{"formula": "P4 Si3", "sg": "#220", "xc": "PBE", "remark": "doubtful", "D(E) averaged from about 0.4 eV below to about 0.4 eV above E_F [states/eV per atom]": 0.260}
{"formula": "As1 Ga2 N1", "sg": "#8", "case": "-0.5% isotropic strain within the (001) plane", "xc": "LDA", "D(E) averaged from about 0.4 eV below to about 0.4 eV above E_F [states/eV per atom]": 0.076}
{"formula": "NaFe4Sb12 skutterudite", "case": "+4.5% isotropic strain within the (001) plane", "xc": "r2SCAN", "D(E) averaged from about 0.4 eV below to about 0.4 eV above E_F [states/eV per atom]": 0.505, "spin polarization near E_F [%]": -38.38, "largest local magnetic moment (spin contribution) [Bohr magnetons]": 1.445, "measured": "unstrained NaFe4Sb12 (Im-3): ordered moment 0.25 μB (for Fe)"}
{"formula": "Nb2 O8 Ti1 W1", "sg": "#8", "case": "+1.5% uniaxial deformation along [001]", "xc": "PBE", "D(E) averaged from about 0.4 eV below to about 0.4 eV above E_F [states/eV per atom]": 0.361}
{"formula": "Pt2 S1 Se7 Ta2", "sg": "#6", "case": "+1.5% isotropic strain within the (001) plane", "xc": "PBE+D3(BJ)", "D(E) averaged from about 0.4 eV below to about 0.4 eV above E_F [states/eV per atom]": 0.362, "E_strain [meV atom⁻¹]": 4.147, "mean in-plane stress (negative in compression) [GPa]": 2.192}
{"formula": "Ag2 Au2 Sb1 Sn1", "sg": "#25", "xc": "PBE", "D(E) averaged from about 0.4 eV below to about 0.4 eV above E_F [states/eV per atom]": 0.363}
{"formula": "As8 Ga1 Sb7", "sg": "#6", "case": "constrained to the In7GaAs8 lattice", "xc": "LDA", "D(E) averaged from about 0.4 eV below to about 0.4 eV above E_F [states/eV per atom]": 0.377}
{"formula": "Nb2 O9 Pb3 Zr1", "sg": "#99", "case": "-0.8% uniaxial deformation along [001]", "xc": "PBEsol", "D(E) averaged from about 0.4 eV below to about 0.4 eV above E_F [states/eV per atom]": 0.288, "E_strain [meV atom⁻¹]": 0.695, "uniaxial normal stress (compression negative) [GPa]": -1.978}